crystal & space group & case & functional & remark & result & observed \\
\hline
gaseous InMe(OH)2 & - & name: dihydroxo(methyl)indium & PBE0-D3(BJ)//ωB97X-D3(BJ) & not checked against measurements & first vertical ionization energy 10.29 eV; AIE 9.31 eV; adiabatic electron affinity (AEA) 0.78 eV; VDE of the anion 1.69 eV & - \\
zinc-blende InP & F-43m & Pt on In's site, charge -1, no free-carrier scattering, 1e20 defects/cm³, 300 K, relaxation-time approximation & r²SCAN + T-matrix and Boltzmann transport & this method missed its lab check on dopants that give free carriers; the defect's scattering is probably a little low; rough, as its electronic state depends on the k-points & phonon frequency at 50% cumulative lattice thermal conductivity 0.89 THz; phonon mean free path at 50% cumulative thermal conductivity 390 nm & - \\
initially bare Si(100), with buckled dimers (p(2×2)), after adsorbing 5.1 HF per nm² & - & removal of one surface atom as SiF2(g), 1.18 nm² cell & r²SCAN+rVV10 & not checked against measurements; a rebuilt layer, which a real surface needn't reach; an upper bound & E$_{removal}$ (easiest site found, any ligands from the surface) 3.29 eV & - \\
dissociative attachment process e + SiFBr$_{2}$I → I⁻ + SiFBr$_{2}$ in the gas phase & - & - & PBE0-D3(BJ)//ωB97X-D3(BJ) & not checked against measurements & thermochemical threshold at 0 K 0.10 eV & - \\
anatase TiO$_{2}$ & I4$_{1}$/amd & Ti-site Y, most favourable atomic arrangement for each defect charge & DFT-HSE06 & not checked against measurements & trace of the relaxation volume tensor for q = -1, E$_{F}$ at the VBM 15.5 Å^3; relaxation volume in charge state -1 with the Fermi level at the conduction band minimum 15.7 Å^3; linear strain dependence of the formation energy under in-plane biaxial tension on (001), defect charge -1, Fermi level pinned at the valence band edge -178 meV/%; slope of defect formation energy vs. tensile strain, uniaxial stress along [100], charge -1, Fermi level at the valence band edge -71 meV/% & - \\
supported Ag_5 cluster on bare c-TaN(100) with a distorted substrate & - & unreacted with the surface & RPBE & the same calculation in r2SCAN+rVV10 missed its lab check; a larger cell may hold a lower, longer shape; a soft, vacancy-free slab, unlike the real crystal & energy of the heaped or upright form less the flat-lying form 0.20 eV & - \\
clean Ir(111) & - & ordered monolayer of the thiol C8H18S (R-SH → RS* + ½ H2, R = octyl), grafting density 5.24 molecules/nm², 1 per simulation cell & rev-vdW-DF2 & this kind of calculation missed its lab check; such tilts were far too large & chain tilt angle from the surface normal 4 ° & - \\
the gas-phase dissociative ionization e⁻ + Se(OMe)2 → Se(OMe) + OCH3⁺ (rearranged) + 2 e⁻ & - & - & B2GP-PLYP-D3(BJ)//ωB97X-D3(BJ) & not checked against measurements & thermochemical threshold at 0 K 9.58 eV & - \\
the gas-phase dissociation Co(CO)(NO)(SMe2)⁺ → Co(CO)(NO)⁺ + Me2S & - & - & ωB97M-V//ωB97X-D3(BJ) & not checked against measurements; spin-contaminated & dissociation energy at 0 K 1.88 eV & - \\
clean Ru(0001) & - & reaction C6H6N* + NH3 → aniline + NH2* at a full inhibitor layer of aniline (bound by aniline → C6H6N* + ½ H2; 1.9 per nm²), lateral cell area: 1.57 nm² & r²SCAN+rVV10 & - & QTAIM charge of the reacting H atom at the transition state 0.52 e & - \\
BaNi$_{2}$P$_{2}$ & I4/mmm & - & DFT-r2SCAN & - & a 3.905 Å; unit-cell parameter c 12.038 Å & a = 3.947, c = 11.82 Å \\
NMe3 adsorbed on amorphous SiO2 with 2.1 OSiMe3 and 2.1 OH per nm² & - & coverage 0.69 per nm², intact & rev-vdW-DF2//r²SCAN+rVV10 & not checked against measurements; one small patch, and a learned potential made the glass; the surface is metastable, as it has a lower form & E$_{ad}$ (negative values indicate attraction to the surface) -0.36 eV & - \\
β-Si$_{3}$N$_{4}$(0001) termination carrying 6.0 NH$_{2}$ + 6.0 NH per nm² & - & C atom (in C4H10Ga; bonded to 3 H and C; one of 2 alike) of the adsorbed product of the step N-H* + GaEt3 → N-GaEt2* + C2H6, adsorbed at an areal density of 0.67/nm² & HSE06 ΔSCF on r²SCAN+rVV10 geometries & not checked against measurements; the product may have lower forms & C 1s chemical shift ΔE$_{b}$ against C with 3 H and one C as neighbours in triethylgallium vapour -1.69 eV & - \\
Ru in place of one Si atom 2.5 Å below the Si-terminated tetragonal MoSi2(112) surface & - & - & rev-vdW-DF2 & this method missed its lab check on pure metals & E$_{sub}$ (Ru replacing Si, solid Ru and Si as references) 2.02 eV; segregation energy E$_{seg}$ with respect to the same type of site at a depth of 4.4 Å (negative if this site is favoured) -0.51 eV & - \\
amorphous HfO$_{2}$ with 6.7×10¹⁴ OH/cm² & - & reaction O-[C3H7Cl2Si]* + HfCp(NMe2)3 → O-Hf(C5H5)(NMe2)2* + [C3H7Cl2Si]NMe2* (HfCp(NMe2)3 = (cyclopentadienyl)tris(dimethylamido)hafnium) at a full inhibitor layer of trichloro(propyl)silane (bound by Si(nPr)Cl3 + H* → SiC3H7Cl2* + HCl; 2.5 per nm²), less one molecule per cell,, supercell area 1.19 nm², p$_{gas}$ = 10 Pa & transition-state theory on optB88-vdW//r²SCAN+rVV10 & not checked against measurements; one patch of a glass that a learned potential made; other bonds change too; with estimated vibrations & log10 of the net rate per site in s⁻¹ at 150 °C, ignoring competing reactions -18.7; log10 of the net rate per site in s⁻¹ at 250 °C, ignoring competing reactions -16.0; log10 of the net rate per site in s⁻¹ at 350 °C, ignoring competing reactions -14.5 & - \\
two-atom system of uncharged B and Sb in free space & - & lowest-energy state found, classical scattering from the repulsive branch, as a function of c.m. collision energy & scalar-relativistic r²SCAN & not checked against measurements & momentum transfer cross-section σ$_{mt}$ at a collision energy of 100 eV 2.66 Å²; momentum transfer cross-section σ$_{mt}$ at a collision energy of 300 eV 1.49 Å²; momentum transfer cross-section σ$_{mt}$ at a collision energy of 1000 eV 0.694 Å²; momentum transfer cross-section σ$_{mt}$ at a collision energy of 3000 eV 0.294 Å² & - \\
Al$_{3}$Zr & I4/mmm & tetragonal D0_23, Al excess of 0.2 at.% & PBEsol + transition-state theory with r²SCAN vibrations & the same calculation in r2SCAN missed its lab check on diffusion in compounds; a lower path may exist & E$_{a}$(Al, ⊥ c, 300 °C) for net transport, non-tracer 2.60 eV; log10 D of Al (D in cm²/s, net transport, not tracer) at 100 °C, perpendicular to the c axis -36.7; log10 D of Al (D in cm²/s, net transport, not tracer) at 300 °C, perpendicular to the c axis -24.4; log10 D of Al (D in cm²/s, net transport, not tracer) at 400 °C, perpendicular to the c axis -21.0 & - \\
glassy Si$_{2}$N$_{2}$O & - & reaction Si-O + HBr → Si-Br + H-O of one molecule with one Si-O bond, one bond chosen as representative, 1.64 Å long, coordination 1 O + 3 N at the attacked Si and 2 Si at the leaving O, angle at that O 126° & r²SCAN+rVV10 & a learned potential made the glass & calculated band gap at Γ of the host cell before the molecule is added 4.11 eV; calculated reactant-state energy gap of the cell at the Gamma point (molecule alongside) 4.11 eV; calculated E$_{g}$(Γ) of the product cell 4.20 eV & - \\
3C-SiC & - & C-O pair (C$_{Si}$–O$_{C}$), most favourable atomic arrangement for each defect charge & DFT-HSE06 & not checked against measurements & ΔE$_{f}$ (q = +2, E$_{F}$ = E$_{VBM}$) at a hydrostatic volume change ΔV/V$_{0}$ = -1.5% -194 meV; ΔE$_{f}$ (q = +2, E$_{F}$ = E$_{VBM}$) at a hydrostatic volume change ΔV/V$_{0}$ = +1.5% 185 meV; E$_{f}$(ε) − E$_{f}$(0) for charge state q = +2 with E$_{F}$ at the VBM, biaxial strain ε = -2% in the (001) plane, most favorable orientation -200 meV; E$_{f}$(ε) − E$_{f}$(0) for charge state q = +2 with E$_{F}$ at the VBM, biaxial strain ε = +2% in the (001) plane, most favorable orientation 601 meV; strain-induced shift in formation energy for the lowest-energy defect orientation, uniaxial stress along [110], -1% strain, q = +2, E$_{F}$ = E$_{VBM}$ -34 meV; strain-induced shift in formation energy for the lowest-energy defect orientation, uniaxial stress along [110], +1% strain, q = +2, E$_{F}$ = E$_{VBM}$ 82 meV & - \\
electron-impact ion-pair formation from gas-phase AsFBr$_{2}$ giving AsFBr⁺ and Br⁻ & - & - & B2GP-PLYP-D3(BJ)//ωB97X-D3(BJ) & not checked against measurements & thermochemical threshold at 0 K 8.07 eV & - \\
the gas-phase dissociative electron attachment e⁻ + IrF(CO) → IrF⁻ + CO & - & - & PBE0-D3(BJ)//ωB97X-D3(BJ) & not checked against measurements & thermochemical threshold at 0 K 1.34 eV & - \\
ZnMe2 adsorbed on hydroxylated β-Ga2O3(010), with 5.8 terminal OH and 5.8 bridging OH per nm² & - & coverage 0.73 × 10¹⁴ cm⁻², molecular state & r²SCAN+rVV10 & at best metastable, as a reacted form is lower in r2SCAN+rVV10 & deformation energy of the surface 0.21 eV; molecular deformation energy on adsorption 0.16 eV; ΔE$_{int}$ of the deformed adsorbate and slab -1.17 eV; non-local van der Waals contribution to the adsorption energy -0.29 eV & - \\
4H-SiC:Sn (P63mc, [Sn] = 3.0×10²¹ cm⁻³, 6.25% of C sites) & - & periodically repeated neutral dopants, h site coordinated by 4 Si, r2SCAN lattice constants of the pristine host, site symmetry 3m, no SOC & HSE06 on r²SCAN geometries & not checked against measurements; another form is close in energy, and other methods may prefer it; the doped cell is a semimetal & calculated mean energy of the second-lowest impurity band in the gap (above the valence band edge) 1.16 eV; calculated bottom of the second-lowest impurity band in the gap (above the valence band edge) 0.73 eV; calculated top of the second-lowest impurity band in the gap (above the valence band edge) 1.65 eV; filling of the second-lowest impurity band in the gap 100 %; share on Sn of the second-lowest impurity band in the gap 36 %; share on Sn's neighbors of the second-lowest impurity band in the gap 21 % & - \\
gas-phase reaction TaCl(OiPr)4 → Ta(OiPr)4 + Cl & - & - & PBE0-D3(BJ) & - & bond dissociation energy at 298 K (as an enthalpy) 455.4 kJ/mol; reaction entropy at a temperature of 298 K and a pressure of 1 bar 138 J/(mol K) & - \\
an O vacancy with 2 N in place of 2 O beside it near the interface of amorphous HfO2 on amorphous InGaZn4O7 & - & 0.6 Å into the amorphous InGaZn4O7 from interface 1 & DFT-HSE06 & one site in one model; the glass itself may hold the carrier; the defect moves or rebonds away from this site; includes a wider rearrangement of the stack; this method missed its lab check & +4/+2 CTL referenced to the VBM of amorphous InGaZn$_{4}$O$_{7}$ 0.97 eV; +2/0 CTL referenced to the VBM of amorphous InGaZn$_{4}$O$_{7}$ 2.32 eV & - \\
boron segregated at the Rh(111)∥N-terminated wz-AlN(000$\bar{1}$) coincidence interface & - & Γ = 1/0.75 atoms/nm², 4:3 interface supercell, twisted by 30°, AlN lattice strained -0.1% and -0.1% & RPBE & not checked against measurements; an idealized interface, with no sites tried inside the AlN & impurity segregation energy at the preferred site with respect to an interstitial position in bulk Rh (negative = exothermic) -0.36 eV & - \\
gas-phase dissociative ionization e⁻ + MgEt(OH) → Mg(OH)⁺ + C2H5 + 2 e⁻ & - & - & PBE0-D3(BJ)//ωB97X-D3(BJ) & not checked against measurements & thermochemical threshold at 0 K 9.79 eV & - \\
CH$_{3}$N* decomposition to CH$_{3}$* + N* on the mixed N–Ti termination of TiN(100) & - & - & harmonic transition-state theory on RPBE//rev-vdW-DF2 & - & log10 k$_{f}$(200 °C) in s⁻¹ -19.2; log10 k$_{f}$(300 °C) in s⁻¹ -13.7; log10 k$_{f}$(400 °C) in s⁻¹ -9.9; log10 k$_{b}$ (s⁻¹ per site, unit coverages) at 300 °C -1.3 & - \\
O$_{2}$ interstitial in amorphous Ga-Zn oxide with a cation ratio of Ga:Zn = 1:1 & - & next to a void, where at charge 0 it settles as triplet-state O$_{2}$, both O atoms lacking metal bonds, Fermi level at the bottom of the conduction band, O$_{2}$ gas as the reference state & DD-PBE0 & a learned potential made the glass; not checked against measurements, and a related check on crystals missed; without dispersion; one site in one model & defect formation energy, q = 0 1.11 eV; defect formation energy, q = -1 -0.22 eV; defect formation energy, q = -2 -1.40 eV & - \\
rutile IrO$_{2}$ & - & - & RPBE//rev-vdW-DF2 & not checked against measurements & enthalpy of formation at 298 K from solid Ir and O$_{2}$ gas at 1 bar (harmonic approximation) -0.583 eV per atom & - \\
decomposition of surface-bound HCOOH to surface-bound COOH and H on Mo(110) with 10.7 coadsorbed F atoms per nm² & - & simulation cell of 1.12 nm² in the surface plane & r²SCAN+rVV10//rev-vdW-DF2 & the same calculation in rev-vdW-DF2 missed its lab check on clean surfaces' barriers; the layer has a lower arrangement that the search missed; the barrier may be too high, as the path starts above the reactants' lowest state; the layer rearranges into a higher form than its reference, and a lower one may exist & transition-state destabilization relative to the clean surface, both energies referenced to the gas (positive = less stable) 0.29 eV & - \\
the aqueous conversion of [MnCl3(H2O)3] (octahedral, quintet) to [MnCl3(H2O)2] (square pyramidal, quintet) & - & balanced by liquid water & LC-ωPBE-D3(BJ)/SMD//B3LYP-D4 with no outer waters & not checked against measurements & standard ΔG at 25 °C 5.8 kJ/mol & - \\